Q: What does r2SCAN give for a sheet of Bi4TeSe5 (remark: doubtful)?
A: The electron affinity χ is 4.96 eV.

Q: What does PBEsol give for Tl2AuCuO2 (C2/m)?
A: The hole conductivity effective mass (directional harmonic mean) is 0.988 m_e, the G_VRH is 4.21 GPa, the polycrystalline Young's modulus (Hill) is 11.84 GPa, the polycrystalline Poisson's ratio ν (Hill average) is 0.405 and the polycrystalline longitudinal sound velocity is 1.701 km/s.

Experimentally, Y2O3 (Ia-3) has a longitudinal speed of sound of 6.88 km/s (at room temperature, by a pulse-echo method, on a polycrystal). Experimentally, Y2O3 (cubic, Ia-3) has a Poisson's ratio of 0.3 (293 to 1273 K), a transverse speed of sound of 3.609 km/s (polycrystal, 298 K, resonance) and a Debye temperature of 465 K (single crystal).
Q: What does PBEsol give for A-type yttrium oxide?
A: The c33 is 182.3 GPa, the c44 is 87.57 GPa, the polycrystalline Poisson's ratio ν (Hill average) is 0.347, the polycrystalline longitudinal sound velocity is 6.234 km/s, the isotropic aggregate VS is 3.014 km/s and the elastic Debye temperature θD is 426.2 K.

In experiments on unstrained Mg2SnS4 (orthorhombic, Pnma), the band gap is 2.05 eV (approximate).
Q: What does HSE06@PBE give for Mg2SnS4 (Pnma) (+1.2% uniaxial strain along [010])?
A: The calculated lowest direct bandgap is 3.078 eV.

Q: What does PBE give for wurtzite MgTe (P63mc) (+1% biaxial strain in the (0001) plane, other dimensions held)?
A: The electron band mass is 0.17 m_e.

Q: What does PBEsol give for ordered YSc2.5Ga0.5N4 (P4/mmm) (-2% biaxial strain in the (001) plane)?
A: The mean atomic volume is 11.5 A^3/atom.

Q: What does MACE-MPA-0 (machine-learned potential) give for Na2AuNbO4 (P-6m2) (remark: without LO-TO splitting)?
A: The maximum zone-center phonon frequency (no LO-TO splitting) is 791 cm⁻¹.

Q: What does LDA give for Co2NiSi6 (I4/mmm) (-1.2% biaxial strain in the (001) plane)?
A: The DOS within ~0.2 eV of EF is 0.259 states/eV per atom.

Experiment gives TlPbI3 (Cmcm) a band gap of 2.25 eV (single crystal).
Task: estimate the HSE06 result for thallium lead iodide (Pm-3m).
Answer: calculated bandgap energy 1.93 eV

Task: estimate the PBEsol result for HfNbTi2O8 (C222).
Answer: largest local magnetic moment (spin contribution) 0.154 Bohr magnetons

Task: estimate the PBEsol result for Co2PdPtCu4 (P4mm) (at 5 GPa).
Answer: DOS within ~0.2 eV of EF 0.735 states/eV per atom, degree of spin polarisation around EF -49.25 % and largest local magnetic moment (spin contribution) 1.782 Bohr magnetons

Task: estimate the LDA result for ordered InP0.5Sb0.5 (P-4m2).
Answer: bulk modulus 57 GPa